[r2SCAN] K2CdThTe3S (Pm) (remark: doubtful: the cell and its end members may not have kept one structure): alloy formation enthalpy from the P2/m parent compounds K2CdThTe4 and K2CdThS4 = 9.490 meV/atom
[PBEsol] Mg2Cd3Te5 (R3m), -2% biaxial strain in the (10-10) plane: minimum optical phonon frequency ω_min at the Γ point (imaginary modes negative) = 18.81 cm^-1
[r2SCAN] Al2GeSe (I-42d), +3% biaxial strain parallel to (001): atomic volume = 24.4 A^3/atom
[PET-OMat-S (machine-learned potential)] ordered Si0.5Ge0.5O2 (P2_12_12): atomic volume = 8.7 A^3/atom
[HSEsol] CaLaNiCu (Amm2), ε_[001] = -1.5%, uniaxial: calculated energy band gap = 0.00 eV
[r2SCAN+rVV10] CaGe3S4 (Pm) (remark: doubtful: this method may have relaxed the cell to another structure than the given one): minimum optical phonon frequency ω_min at the Γ point (imaginary modes negative) = 49.48 cm^-1
[PET-OMAD-S (machine-learned potential)] SnSi2Ge3 (Cm), -1% biaxial strain parallel to (001): atomic volume = 23.2 A^3/atom
[r2SCAN] Hf2NiSi2 (Immm), with the lattice vectors of Hf2PdSi2 (remark: without LO-TO splitting): ω_max(Γ) = 343 cm^-1
[PBEsol] Ga2Al (C2/m) (remark: doubtful): lattice parameter c = 7.320 Å, average nearest-neighbor distance ⟨dNN⟩ = 2.670 Å
[PBEsol on HSE06 bands + spin-orbit coupling] ScGaCO (R-3m) (remark: doubtful): hole mobility μh along [001] at 300 K = 4.775 cm²/Vs
[HSE06] chalcopyrite CuAlS2, +1.5% biaxial strain parallel to (110): atomic volume = 19.0 A^3/atom; vs experiment: unstrained CuAlS2 (I-42d): volume 18.38 Å³/atom (diffraction)
[r2SCAN] Pb3CdSnTe5 (R3m): atomic volume = 32.9 A^3/atom
[SevenNet-0+D3(BJ) (machine-learned potential)] AgZnInSeS2 (P1): formation enthalpy = -0.54 eV per atom
[HSE06] YAlO3 (R-3c), -1.2% biaxial strain parallel to (0001): length of lattice vector a = 5.190 Å, lattice parameter c = 12.70 Å, crystal density = 5.514 g/cc, average nearest-neighbor distance ⟨dNN⟩ = 1.941 Å, shortest Al–X distance (X in the first shell) = 1.872 Å, first-shell Al bond distance (max.) = 1.872 Å; vs experiment: unstrained YAlO3 (perovskite, Pnma): density 5.37 g/cm³ (single crystal)
[GFN1-xTB (tight binding)] ZnCdGa4O8 (F-43m): atomic volume = 11.9 A^3/atom
[PBEsol] Ti3PtN (Pm-3m), with the lattice vectors of Cr3PtN: mean density of states in a window of roughly ±0.2 eV centred on EF = 0.707 states/eV per atom